Calculated properties

tetragonal Pd2HgCu3 (space group P4/mmm) | PET-OMAD-S (machine-learned potential) (remark: without LO-TO splitting) | top optical phonon 209 cm⁻¹
monoclinic HfO2 (space group C2/m), lattice fixed to that of TiO2 | HSE06+BSE | binding energy of the lowest direct exciton 0.694 eV | refractive index at 589 nm with excitons 2.058 [lab value: unstrained HfO2 (phase not stated): refractive index = 1.95 (infrared)]
trigonal AgCu2Al3 (space group P-3m1) | r2SCAN+SOC | volume 14.1 Å³ per atom
D1a WNi4 | r2SCAN+SOC | volume 11.4 Å³ per atom [lab value: volume = 11.67 Å³/atom (diffraction)]
tetragonal Hg4Cu (space group I4/mmm) | PET-OMat-S (machine-learned potential) | volume 22.7 Å³ per atom
TiIrCoAl (space group F-43m), at 16 GPa | SevenNet-l3i5 (machine-learned potential) | volume 12.8 Å³ per atom
orthorhombic HfMoSi (space group Fmmm) | PBEsol | lowest optical phonon at the zone centre (negative if imaginary) 116.1 cm⁻¹ | electron-phonon coupling constant λ 0.589 | electrons' mean free path at 300 K 3.123 nm
hexagonal SrCu2Al (space group P6_3/mmc) | r2SCAN+D3(BJ)-ATM | density of states within about 0.2 eV of the Fermi level 0.434 states/eV per atom
HfNbZnC (space group P-3m1) | HSE06 | energy of formation -0.53 eV per atom
AlB2-type VB2 (space group P6/mmm), [0001]–[1-100] shear strain: +3% | LDA (VWN) | density of states within about 0.2 eV of the Fermi level 0.410 states/eV per atom | mean Fermi velocity 4.865 10⁵ m/s
monoclinic Fe2CoSi (space group C2/m) | HSE06 | density of states within about 0.4 eV of the Fermi level 0.281 states/eV per atom | spin polarisation near the Fermi level -13.47 % | largest spin moment on one atom 3.139 μB
CoSe (space group P63/mmc) | PBEsol | elastic Debye temperature 338.4 K
BaSrMgB2S6 (space group Cm) | r2SCAN | volume 21.9 Å³ per atom
cubic Hf3Te (space group Pm-3n) | SCAN+rVV10 | energy of formation -0.26 eV per atom
wurtzite ZnSe (space group P6_3mc), biaxially strained by -1% in the (11-20) plane | Stillinger-Weber (force field) | energy relative to the unstrained cell 1.511 meV/atom | mean in-plane stress, positive in tension -1.086 GPa
cubic Rb3VO4 (space group P-43m) | PET-OMat-S (machine-learned potential) | volume 23.6 Å³ per atom